Simulation summary

- monoclinic In5Ga4 in No. 12: r2SCAN V/N 23 Å^3/atom
- HoNiSn2 in Pnma: r2SCAN V/N 21 Å^3/atom
- GaAlSeS in P3m1: r²SCAN+rVV10 V/N 23 Å^3/atom
- YSc2In3Te6 in C2/m: r²SCAN+rVV10 V/N 31 Å^3/atom
- monoclinic MgAg5Sn in No. 15: r2SCAN V/N 19 Å^3/atom
- orthorhombic Ca3PdAg2 in No. 65: r2SCAN V/N 24 Å^3/atom
- rhombohedral Cs2Zr(IO3)6 in No. 148: r2SCAN V/N 18 Å^3/atom [measured: volume 17.35 Å³/atom (diffraction)]
- trigonal NiTiTeO6 in No. 163: r²SCAN+U V/N 11 Å^3/atom
- monoclinic C5H3AgO3 in No. 14: r²SCAN+rVV10 V/N 10 Å^3/atom [measured: volume 10.87 Å³/atom (293 K, diffraction)]
- hexagonal V4AlC2S in No. 187: r2SCAN V/N 12 Å^3/atom
- BaFe2F7 in P21/c: r²SCAN+U V/N 14 Å^3/atom
- GaSiTe4 in I-4: r²SCAN+rVV10 V/N 31 Å^3/atom
- tetragonal VPt6Ga in No. 123: r2SCAN V/N 15 Å^3/atom
- monoclinic NaHg2AlF8 in No. 12: r2SCAN V/N 14 Å^3/atom
- monoclinic Sr2Zn2In in No. 15: r2SCAN V/N 28 Å^3/atom
- monoclinic CdTa(BF4)F6 in No. 14: r2SCAN V/N 13 Å^3/atom
- tetragonal SrCoGa6 in No. 123: r2SCAN V/N 18 Å^3/atom
- hexagonal Fr2NaBi in No. 194: r²SCAN+rVV10 V/N 49 Å^3/atom
- rhombohedral MgPt3(SO4)6 in No. 146: r2SCAN V/N 13 Å^3/atom
- tetragonal Tl2NiCl5 in No. 123: r²SCAN+U+rVV10 V/N 27 Å^3/atom
- monoclinic C10H12CdN10O4S2 in No. 14: r²SCAN+rVV10 V/N 11 Å^3/atom
- triclinic C13H10CrO5 in No. 2: r²SCAN+rVV10 V/N 10 Å^3/atom
- triclinic C8H18MnN16O6 in No. 2: r²SCAN+rVV10 V/N 9 Å^3/atom
- monoclinic KLiZn2Br6 in No. 15: r²SCAN+rVV10 V/N 31 Å^3/atom